Simulation summary

When double perovskite Ba2NbO6Sc is calculated with SevenNet-0+D3(BJ) (machine-learned potential), the Voigt–Reuss–Hill shear modulus is 85.14 GPa, the Young's modulus E in the Hill approximation is 213.8 GPa, the Poisson's ratio from the Hill-averaged bulk and shear moduli is 0.255, the longitudinal sound velocity v_l (polycrystalline) is 6.600 km s⁻¹, the S-wave velocity of the polycrystalline material is 3.783 km s⁻¹ and the Debye temperature from elastic wave velocities is 516.7 K.
When BiCa3Cl3 [Pm-3m, no. 221] is calculated with PET-OMat-S+D3(BJ) (machine-learned potential), the Voigt–Reuss–Hill shear modulus is 18.62 GPa, the Young's modulus E in the Hill approximation is 46.70 GPa, the single-crystal elastic constant C11 is 79.03 GPa, the single-crystal elastic constant C12 is 7.93 GPa, the single-crystal elastic constant C44 is 11.71 GPa and the Poisson's ratio from the Hill-averaged bulk and shear moduli is 0.254.
When cuprite Cu2O is calculated with GGA-PBEsol, the Voigt–Reuss–Hill shear modulus is 5.58 GPa, the Young's modulus E in the Hill approximation is 16.51 GPa and the single-crystal elastic constant C44 is 4.62 GPa. As measured, Cu2O (Pn-3m) has a shear modulus of 10.35 GPa (cuprite), a Young's modulus of 30.12 GPa and a C44 of 10.9 GPa (cubic).
When ordered Hf0.25Zr0.75O2 [C2/c, no. 15] is calculated with SevenNet-0+D3(BJ) (machine-learned potential), the Voigt–Reuss–Hill shear modulus is 55.22 GPa, the Young's modulus E in the Hill approximation is 148.9 GPa, the largest normal-mode wavenumber at the simulation cell's Brillouin-zone center is 693.9 cm⁻¹, the energy difference ΔE with respect to the Amm2 ordered configuration is -0.464 meV per atom, the Poisson's ratio from the Hill-averaged bulk and shear moduli is 0.348 and the longitudinal sound velocity v_l (polycrystalline) is 5.788 km s⁻¹.
We ran CHGNet 0.3.0 (machine-learned potential) on LuIn3 [Pm-3m] and found that its Voigt–Reuss–Hill shear modulus is 5.52 GPa, its Young's modulus E in the Hill approximation is 16.05 GPa, its single-crystal elastic constant C11 is 62.54 GPa, its single-crystal elastic constant C12 is 55.19 GPa, its single-crystal elastic constant C44 is 7.26 GPa and its Poisson's ratio from the Hill-averaged bulk and shear moduli is 0.454.
When CrMo2N4Nb [P-6m2, no. 187] is calculated with MACE-MPA-0 (machine-learned potential), the Voigt–Reuss–Hill shear modulus is 175.1 GPa, the Young's modulus E in the Hill approximation is 456.6 GPa, the single-crystal elastic constant C11 is 626.3 GPa, the single-crystal elastic constant C12 is 259.4 GPa, the single-crystal elastic constant C13 is 239.9 GPa and the single-crystal elastic constant C33 is 774.8 GPa.
We ran PET-OMat-S (machine-learned potential) on Ge3Ni4Pt [Pm, no. 6] and found that its Voigt–Reuss–Hill shear modulus is 23.01 GPa and its Young's modulus E in the Hill approximation is 65.41 GPa.
When CuIn2AsS2 [I-4m2] is calculated with PET-MAD-S 1.6 (machine-learned potential), the Voigt–Reuss–Hill shear modulus is 26.15 GPa, the Young's modulus E in the Hill approximation is 69.09 GPa, the single-crystal elastic constant C11 is 112.8 GPa, the single-crystal elastic constant C12 is 31.94 GPa, the single-crystal elastic constant C13 is 52.24 GPa and the single-crystal elastic constant C33 is 81.55 GPa.
When GeMg2Zn [Cmcm, no. 63] is calculated with SevenNet-0 (machine-learned potential) (remark: doubtful: it relaxed to a cell whose proportions differ from the given one's by over 8%), the Voigt–Reuss–Hill shear modulus is 9.35 GPa, the Young's modulus E in the Hill approximation is 26.51 GPa, the Poisson's ratio from the Hill-averaged bulk and shear moduli is 0.417, the longitudinal sound velocity v_l (polycrystalline) is 4.011 km s⁻¹, the S-wave velocity of the polycrystalline material is 1.510 km s⁻¹ and the Debye temperature from elastic wave velocities is 191.5 K.
We ran GFN1-xTB (tight binding) on diamond-cubic Ge [Fd-3m] and found that its Voigt–Reuss–Hill shear modulus is 33.09 GPa, its Young's modulus E in the Hill approximation is 85.64 GPa, its single-crystal elastic constant C11 is 104.1 GPa, its single-crystal elastic constant C12 is 51.92 GPa, its single-crystal elastic constant C44 is 38.78 GPa and its Poisson's ratio from the Hill-averaged bulk and shear moduli is 0.294. Measurements on it find a shear modulus of 52 GPa (diamond cubic, 300 K, square root of c44(c11-c12)/2 from single-crystal constants), a Young's modulus of 128 GPa, a C11 of 128.9 GPa (cubic, single crystal), a C12 of 48.23 GPa (single crystal, 298 K), a C44 of 66.8 GPa (diamond cubic, single crystal, 298 K, n-type, 45 ohm cm) and a Poisson's ratio of 0.28.
When wurtzite GaP [P63mc, no. 186] is calculated with r²SCAN, the Voigt–Reuss–Hill shear modulus is 56.06 GPa, the Young's modulus E in the Hill approximation is 138.1 GPa, the single-crystal elastic constant C11 is 168.8 GPa, the single-crystal elastic constant C12 is 55.62 GPa and the single-crystal elastic constant C13 is 34.56 GPa. As measured, GaP (F-43m) has a shear modulus of 55.3 GPa (isotropic average of measured elastic constants) and a Young's modulus of 142 GPa.
When ordered ZnS0.5Se0.5 [P3m1, no. 156] is calculated with GGA-PBE, the Voigt–Reuss–Hill shear modulus is 29.18 GPa, the Young's modulus E in the Hill approximation is 75.79 GPa, the single-crystal elastic constant C11 is 104.3 GPa, the single-crystal elastic constant C12 is 47.04 GPa and the single-crystal elastic constant C13 is 34.94 GPa.
When Mg4S5Se3Zn4 [R3m, no. 160] is calculated with SevenNet-0 (machine-learned potential), the Voigt–Reuss–Hill shear modulus is 22.65 GPa, the Young's modulus E in the Hill approximation is 59.97 GPa, the single-crystal elastic constant C11 is 88.62 GPa, the single-crystal elastic constant C12 is 43.69 GPa, the single-crystal elastic constant C13 is 36.11 GPa and the single-crystal elastic constant C33 is 101.8 GPa.
We ran PET-MAD-S 1.6+D3(BJ) (machine-learned potential) on AsPRu [Pmn21, no. 31] and found that its Voigt–Reuss–Hill shear modulus is 123.9 GPa, its Young's modulus E in the Hill approximation is 292.2 GPa, its Poisson's ratio from the Hill-averaged bulk and shear moduli is 0.179, its longitudinal sound velocity v_l (polycrystalline) is 6.545 km s⁻¹, its S-wave velocity of the polycrystalline material is 4.093 km s⁻¹ and its Debye temperature from elastic wave velocities is 538.5 K.
When PbSiC2 [P3m1] is calculated with GGA-PBEsol, the Voigt–Reuss–Hill shear modulus is 92.76 GPa, the Young's modulus E in the Hill approximation is 229.2 GPa, the single-crystal elastic constant C11 is 276.9 GPa, the single-crystal elastic constant C12 is 81.55 GPa and the single-crystal elastic constant C13 is 56.31 GPa.
We ran MACE-MPA-0 (machine-learned potential) on ordered Zr0.5Hf0.5N [P4/mmm, no. 123] (in the ZrTiN2 lattice) and found that its Voigt–Reuss–Hill shear modulus is 162.4 GPa, its Young's modulus E in the Hill approximation is 428.6 GPa, its single-crystal elastic constant C11 is 593.0 GPa, its single-crystal elastic constant C12 is 359.5 GPa, its single-crystal elastic constant C13 is 229.2 GPa and its single-crystal elastic constant C33 is 750.4 GPa.
We ran MACE-MPA-0 (machine-learned potential) on GaInSb3Sc [I4mm, no. 107] and found that its Voigt–Reuss–Hill shear modulus is 22.10 GPa, its Young's modulus E in the Hill approximation is 56.92 GPa, its single-crystal elastic constant C11 is 73.49 GPa, its single-crystal elastic constant C12 is 44.11 GPa, its single-crystal elastic constant C13 is 20.38 GPa and its single-crystal elastic constant C33 is 86.43 GPa.
When O2Sn [P42/mnm, no. 136] (in the PbO2 lattice) is calculated with PET-OMAD-S (machine-learned potential), the Voigt–Reuss–Hill shear modulus is 55.55 GPa, the Young's modulus E in the Hill approximation is 131.3 GPa, the single-crystal elastic constant C11 is 90.16 GPa, the single-crystal elastic constant C12 is 35.80 GPa, the single-crystal elastic constant C13 is 54.96 GPa and the single-crystal elastic constant C33 is 204.1 GPa. In the lab, unstrained O2Sn (rutile, P42/mnm) shows a shear modulus of 101.8 GPa.
We ran PET-OMat-S (machine-learned potential) on Co3FeMnNi3 [P4mm, no. 99] and found that its Voigt–Reuss–Hill shear modulus is 79.51 GPa, its Young's modulus E in the Hill approximation is 206.0 GPa, its single-crystal elastic constant C11 is 223.2 GPa, its single-crystal elastic constant C12 is 151.0 GPa, its single-crystal elastic constant C13 is 135.9 GPa and its single-crystal elastic constant C33 is 221.3 GPa.
When CSi9 [I-4, no. 82] is calculated with PET-OMat-S (machine-learned potential), the Voigt–Reuss–Hill shear modulus is 68.28 GPa, the Young's modulus E in the Hill approximation is 166.7 GPa, the single-crystal elastic constant C11 is 177.0 GPa, the single-crystal elastic constant C12 is 52.58 GPa, the single-crystal elastic constant C13 is 66.02 GPa and the single-crystal elastic constant C33 is 171.2 GPa.
When Cu3HgMgS5 [R3m, no. 160] is calculated with PET-OMat-S (machine-learned potential), the Voigt–Reuss–Hill shear modulus is 14.92 GPa, the Young's modulus E in the Hill approximation is 41.68 GPa, the Poisson's ratio from the Hill-averaged bulk and shear moduli is 0.396, the longitudinal sound velocity v_l (polycrystalline) is 4.288 km s⁻¹, the S-wave velocity of the polycrystalline material is 1.777 km s⁻¹ and the Debye temperature from elastic wave velocities is 219.7 K.
We ran MACE-MPA-0 (machine-learned potential) on O4SiTi [P-3m1, no. 164] and found that its Voigt–Reuss–Hill shear modulus is 27.17 GPa, its Young's modulus E in the Hill approximation is 75.32 GPa, its single-crystal elastic constant C11 is 141.2 GPa, its single-crystal elastic constant C12 is 82.81 GPa, its single-crystal elastic constant C13 is 86.22 GPa and its single-crystal elastic constant C33 is 218.9 GPa.
When AsCd2I [R3m, no. 160] is calculated with optB88-vdW (remark: doubtful), the Voigt–Reuss–Hill shear modulus is 8.59 GPa, the Young's modulus E in the Hill approximation is 23.43 GPa, the single-crystal elastic constant C11 is 58.57 GPa, the single-crystal elastic constant C12 is 36.98 GPa, the single-crystal elastic constant C13 is 11.91 GPa and the single-crystal elastic constant C33 is 37.59 GPa.
We ran r²SCAN on HgMg2S2Se [Cm, no. 8] and found that its Voigt–Reuss–Hill shear modulus is 17.82 GPa, its Young's modulus E in the Hill approximation is 48.31 GPa, its Poisson's ratio from the Hill-averaged bulk and shear moduli is 0.355, its longitudinal sound velocity v_l (polycrystalline) is 4.262 km s⁻¹ and its S-wave velocity of the polycrystalline material is 2.020 km s⁻¹.
When 21R-SiC [R3m] is calculated with non-SCC DFTB (tight binding), the Voigt–Reuss–Hill shear modulus is 186.4 GPa, the Young's modulus E in the Hill approximation is 425.4 GPa, the single-crystal elastic constant C11 is 461.3 GPa, the single-crystal elastic constant C12 is 83.62 GPa, the single-crystal elastic constant C13 is 48.65 GPa and the single-crystal elastic constant C33 is 494.6 GPa. Measurements on SiC (alpha, P63mc) find a shear modulus of 178 GPa (ceramic, 298 K, sintered, >98 wt% SiC, bulk density 3.14-3.18 g/cm3). Measurements on SiC (phase not stated) find a Young's modulus of 470 GPa (293 K).
When AgAl6Hf4Zn [C2/m, no. 12] is calculated with MACE-MPA-0 (machine-learned potential), the Voigt–Reuss–Hill shear modulus is 84.30 GPa and the Young's modulus E in the Hill approximation is 210.2 GPa.
When Ga2SbP2As [Imm2] is calculated with PET-OMat-S (machine-learned potential), the Voigt–Reuss–Hill shear modulus is 23.62 GPa and the Young's modulus E in the Hill approximation is 59.81 GPa.
When O6Pb2TiZr [R3m, no. 160] is calculated with r²SCAN, the Voigt–Reuss–Hill shear modulus is 32.24 GPa, the Young's modulus E in the Hill approximation is 89.35 GPa, the structural energy difference relative to the Cm form is 2.16 meV per atom, the Poisson's ratio from the Hill-averaged bulk and shear moduli is 0.386 and the longitudinal sound velocity v_l (polycrystalline) is 4.661 km s⁻¹. In experiments on PbZr0.5Ti0.5O3 (alloy), the shear modulus is 30 GPa (ceramic, sample possibly porous).
We ran SevenNet-0 (machine-learned potential) on ordered Si1.5Ge1.5N4 [R3, no. 146] and found that its Voigt–Reuss–Hill shear modulus is 114.1 GPa, its Young's modulus E in the Hill approximation is 291.8 GPa, its single-crystal elastic constant C11 is 398.4 GPa, its single-crystal elastic constant C12 is 141.7 GPa, its single-crystal elastic constant C13 is 117.2 GPa and its single-crystal elastic constant C33 is 431.7 GPa.
When anti-Ruddlesden-Popper Ba4Sb2O [I4/mmm] is calculated with DFT-LDA, the Voigt–Reuss–Hill shear modulus is 23.56 GPa, the Young's modulus E in the Hill approximation is 60.21 GPa, the single-crystal elastic constant C11 is 91.10 GPa, the single-crystal elastic constant C12 is 25.98 GPa and the single-crystal elastic constant C13 is 24.96 GPa.
We ran MACE-MPA-0 (machine-learned potential) on C2CoLu2Rh [Pmmm, no. 47] and found that its Voigt–Reuss–Hill shear modulus is 64.43 GPa and its Young's modulus E in the Hill approximation is 167.9 GPa.
We ran PET-OMAD-S (machine-learned potential) on As3GaPSb3 [Pmm2, no. 25] and found that its Voigt–Reuss–Hill shear modulus is 26.76 GPa and its Young's modulus E in the Hill approximation is 67.63 GPa.